When TaNb3AsBi3 (Pmm2) is calculated with GGA-PBEsol, the volume is 21.1 A^3/atom.
When L12 TiPd3 (Pm-3m) (-2% biaxial strain in the (001) plane) is calculated with MEAM (force field), the volume is 14.8 A^3/atom. Experiment gives unstrained TiPd3 (Pm-3m) a volume of 13.94 Å³/atom (diffraction).
When ordered Cd0.5Hg0.5Se0.5S0.25Te0.25 (Pm) is calculated with GGA-PBEsol, the volume is 29.0 A^3/atom.
When ZnSnS2 (Pmc2_1) is calculated with rVV10, the volume is 25.9 A^3/atom.